Computed values

- VFe4Co (space group P4/mmm): DFT-r2SCAN volume 12 Å³/atom
- BiCrO4F (space group P21/c, #14): r2SCAN+U volume 14 Å³/atom
- SrCaCoN2 (space group C2/m, #12): DFT-r2SCAN volume 17 Å³/atom
- Sr4As2O (space group I4/mmm, #139): DFT-r2SCAN volume 27 Å³/atom
- ScAgGe (space group P-62m, #189): DFT-r2SCAN volume 18 Å³/atom
- Zr8O3N2 (space group C2/m, #12): DFT-r2SCAN volume 15 Å³/atom
- Cs2Ag2TiS4 (space group P42/mcm): r2SCAN+rVV10 volume 27 Å³/atom; vs lab value: volume = 27.35 Å³/atom (153 K, diffraction)
- LaIr6B4 (space group P6/mmm, #191): DFT-r2SCAN volume 14 Å³/atom
- NaRh6Sb4 (space group P-6m2, #187): r2SCAN+rVV10 volume 18 Å³/atom
- CuGa2AsSe2 (space group I-4m2, #119): r2SCAN+rVV10 volume 22 Å³/atom
- AgCdAlTe3 (space group I-42d, #122): DFT-r2SCAN volume 32 Å³/atom
- MnRhAl2 (space group I4/mmm): DFT-r2SCAN volume 14 Å³/atom
- MgCu2-type GdCo2: DFT-r2SCAN volume 16 Å³/atom
- HfTiC2 (space group R-3m, #166): r2SCAN+rVV10 volume 11 Å³/atom
- Sr8Ga8O19 (space group Cm): DFT-r2SCAN volume 14 Å³/atom
- SrCaLaBiO6 (space group P21, #4): r2SCAN+rVV10 volume 15 Å³/atom
- Mn6Co5Ge (space group Pmmm, #47): DFT-r2SCAN volume 12 Å³/atom
- MgB2C2 (space group Pnnm, #58): DFT-r2SCAN volume 9 Å³/atom
- ScNb2O6 (space group P42/mnm, #136): DFT-r2SCAN volume 12 Å³/atom
- Er2GaTe (space group C2/m, #12): DFT-r2SCAN volume 27 Å³/atom
- HfWSi (space group Pnma, #62): vdW-DF-cx volume 16 Å³/atom
- Sc5NCl8 (space group C2/m, #12): DFT-r2SCAN volume 21 Å³/atom
- Rb2KCrCl6 (space group Fm-3m, #225): DFT-HSE06 volume 30 Å³/atom
- Ca4Te3S (space group P4/mmm, #123): r2SCAN+rVV10 volume 30 Å³/atom